{"formula": "In2GaAlN4", "sg": "Imm2, #44", "xc": "r2SCAN", "theoretical band gap [eV]": 0.73}
{"formula": "N-niobia", "case": "+3% biaxial strain in the (100) plane", "experimental value": "unstrained Nb2O5 (phase not stated): electron mass 3 m_e (density-of-states)", "xc": "r2SCAN", "electron effective mass [m_e]": 0.69}
{"formula": "ScAsO3", "sg": "R3m, #160", "xc": "r2SCAN", "electron effective mass [m_e]": 1.16}
{"formula": "Pd3Ta2S8", "sg": "P-3m1, #164", "xc": "TASK", "remark": "doubtful", "hole mass (harmonic mean over directions) [m_e]": 1.770}
{"formula": "orthorhombic SrCuO2", "case": "-3.6% uniaxial strain along [001]", "xc": "rMS-RPBEl", "density of states within about 0.2 eV of the Fermi level [states/eV per atom]": 0.173}
{"formula": "C10H8As3O6Ta", "sg": "C2, #5", "xc": "r2SCAN+D3(BJ)", "density [g/cm³]": 2.792, "mean distance to the nearest neighbour [Å]": 1.298, "lattice constant a [Å]": 10.05, "lattice constant b [Å]": 14.65, "lattice constant c [Å]": 6.529, "β of the conventional cell [°]": 128.8}
{"formula": "C8H7BrO2", "sg": "P-1", "xc": "rVV10", "remark": "doubtful", "hole mass (harmonic mean over directions) [m_e]": 2.899}
{"formula": "LaFeO3 (lanthanum orthoferrite)", "sg": "Imma, #74", "experimental value": "LaFeO3 (Pnma): formation enthalpy -1351 kJ/mol, or -2.801 eV/atom (compiled experimental thermochemistry)", "xc": "r2SCAN", "formation energy [eV/atom]": -2.79}
{"formula": "Co2Cu5Al", "sg": "R-3m, #166", "xc": "MACE-MPA-0 (machine-learned potential)", "elastic constant C44 [GPa]": 52.26, "Poisson's ratio (Hill average)": 0.317, "longitudinal speed of sound in a polycrystal [km/s]": 5.244, "transverse speed of sound in a polycrystal [km/s]": 2.712, "elastic Debye temperature [K]": 393.6}
{"formula": "Au2CuGa", "sg": "P4/mmm", "xc": "WC", "lowest optical phonon at the zone centre (negative if imaginary) [cm⁻¹]": 53.58}
{"formula": "AlGa3N4", "sg": "Pmm2, #25", "xc": "GFN1-xTB (tight binding)", "bulk modulus [GPa]": 97}
{"formula": "InGaAs2", "sg": "P3m1, #156", "case": "on the lattice of InGaP2", "xc": "r2SCAN", "remark": "without LO-TO splitting", "highest zone-center phonon [cm-1]": 287}